Calculated properties

According to DFT-HSE06, ordered Mg0.5Hg0.5I (R-3m) has a calculated band gap of 3.58 eV. According to DFT-HSE06, the (10-10) surface plane of Y3PTe2 (P-3m1) (10.7 Å slab) has a calculated band gap of 0.00 eV. At the DFT-HSE06 level, the (001) surface plane of scheelite-type neodymium(III) arsenate (5.7 Å slab) shows a calculated band gap of 5.28 eV. According to DFT-PBEsol, the (10-10) surface plane of W7V2 (P-3m1) (11.4 Å slab) has a calculated band gap of 0.00 eV. According to DFT-HSE06, the (110) surface plane of PbBrI (Pnma) (10.0 Å slab) has a calculated band gap of 3.49 eV. According to DFT-HSE06, Heusler GaNi2Sc has a calculated band gap of 0.00 eV. According to vdW-DF, Al2In4Sr3 (C2/m) has a calculated band gap of 0.00 eV. At the HLE17 level, GdCsTe4 (P4/nbm) shows a calculated band gap of 0.00 eV. According to DFT-HSE06, the (010) surface plane of GaFe2Mn (Immm) (4.0 Å slab) has a calculated band gap of 0.00 eV. At the DFT-HSE06 level, the (101) surface plane of CuTa (P4/nmm) (10.4 Å slab) shows a calculated band gap of 0.00 eV. According to DFT-HSE06, a thin (100)-oriented layer of Bi2AuSr (thickness ≈ 7 Å, indices referred to the ordered cell, Eu substituted for the outermost Sr) has a calculated band gap of 0.00 eV. At the r2SCAN+rVV10 level, MnK2Cl4Br2 (I4/mmm) shows a calculated band gap of 0.83 eV. According to DFT-HSE06, the (110) surface plane of CoRuSc2 (P4/mmm) (4.4 Å slab) has a calculated band gap of 0.00 eV. At the DFT-r2SCAN level, the (010) surface of wolframite-type MgMoO4 (P2/c) (5.7 Å film) shows a calculated band gap of 3.54 eV. As measured, bulk MgMoO4 (C2/m) has a band gap of 4.97 eV (single crystal, optical absorption edge). According to DFT (LDA), the (001) surface of CsAgBr2 (P4/nmm) (10.1 Å film) has a calculated band gap of 1.72 eV. According to DFT-HSE06, the (010) surface plane of Ge3SSeTe (Cm) (7.9 Å slab) has a calculated band gap of 1.18 eV. At the DFT-HSE06 level, the (100) surface of ZnTa2O6 (P42/mnm) (4.7 Å film) shows a calculated band gap of 5.09 eV. In experiments on bulk ZnTa2O6 (Pbcn), the band gap is 4.36 eV. According to DFT-PBEsol, the (110) surface plane of Al5NiFe4 (P4/mmm) (6.1 Å slab) has a calculated band gap of 0.00 eV. At the DFT-PBEsol level, the (100) surface plane of Be2SrN2 (I4/mcm) (8.4 Å slab) shows a calculated band gap of 1.61 eV. According to DFT-HSE06, PtCs2F4Cl2 (I4/mmm) has a calculated band gap of 3.80 eV. At the DFT-r2SCAN level, the (11-20) surface plane of WTi6O12 (R-3) (9.0 Å slab) shows a calculated band gap of 0.00 eV. According to DFT-r2SCAN, the (10-10) surface plane of Ni2Mo (P6/mmm) (10.5 Å slab) has a calculated band gap of 0.00 eV. According to DFT-HSE06, the (10-11) surface plane of Ni6MgGe6 (P6/mmm) (11.4 Å slab) has a calculated band gap of 0.00 eV. At the HSEsol level, the (110) surface of ScZrRh2 (Fm-3m) (4.6 Å film) shows a calculated band gap of 0.00 eV. According to HSEsol, SrGeF6 (R-3m) has a calculated band gap of 8.13 eV. According to HISS, CdNaAs (F-43m) has a calculated band gap of 0.52 eV. According to DFT-HSE06, Pt3RhCoLa (Imma) (remark: not the ground state) has a calculated band gap of 0.00 eV. According to DFT-HSE06, the (11-20) surface plane of AlCu2Co (R3m) (5.2 Å slab) has a calculated band gap of 0.00 eV. At the GAM level, K2TeBr4I2 (C2/m) shows a calculated band gap of 1.95 eV. According to DFT (LDA), the (101) surface plane of Au3TiMg2 (P4/mmm) (6.0 Å slab) has a calculated band gap of 0.00 eV. At the optB88-vdW level, the (101) surface of Ti3Mo2Al (P4/mmm) (12.1 Å film) shows a calculated band gap of 0.00 eV. According to r2SCAN+D3(BJ), MgBeZnTe3 (P3m1) has a calculated band gap of 2.42 eV.